First-principles data

At the PET-MAD-S 1.6 (machine-learned potential) level, Rb2LiAsF6 (Fm-3m, cubic) shows a V/N of 14.6 Å3/atom.

According to mBEEF, spinel Hf3N4 has a V/N of 12.9 Å3/atom. In the lab, Hf3N4 (I-43d) shows a volume of 10.75 Å³/atom (diffraction).

According to r2SCAN+SOC, L12 Pt3Sn (+2% (001) biaxial strain) has a V/N of 16.5 Å3/atom. As measured, unstrained Pt3Sn (Pm-3m) has a volume of 16.00 Å³/atom (diffraction).

At the MACE-MPA-0 (machine-learned potential) level, W2TiMoSi4 (Pm, monoclinic) shows a V/N of 14.3 Å3/atom.